First-principles data

Crystal; Space group; Case; Method; Remark; Theoretical band gap [eV]; measured
trigonal lithium niobate; -; -1% equibiaxial strain in (0001); r2SCAN; -; 4.01; unstrained LiNbO3 (R3c): band gap 4.0 eV (approximate)
tetradymite (Bi2Te2S); -; uniaxial strain ε = -2% along [11-20]; rVV10; -; 0.21; unstrained Bi2Te2S (R-3m): band gap 0.22 eV (polycrystal, from the Seebeck coefficient against temperature)
V2Tl intermetallic; I4/mmm; -; HISS; -; 0.00; -
In3AlSbAs3; Pmm2; on the lattice of In3AlSbP3; HSE12+SOC; -; 1.23; -
ScBiS3 (scandium bismuth sulfide); R3c; uniaxial strain ε = +0.8% along [1-100]; r2SCANh; -; 2.48; -
GaBNAs; P-6m2; ε_biax = -3% in the (0001) plane, all other strains zero; LDA (VWN); -; 0.22; -
ZrAuCu4 intermetallic; F-43m; ε_biax = +1.6% in the (111) plane, all other strains zero; HSE06; -; 0.00; -
chalcopyrite zinc tin antimonide; -; uniaxial strain ε = -3% along [110]; r2SCAN; doubtful: the gap is so narrow that the bands may be crossed or inverted; 0.03; unstrained ZnSnSb2 (I-42d): band gap 0.4 eV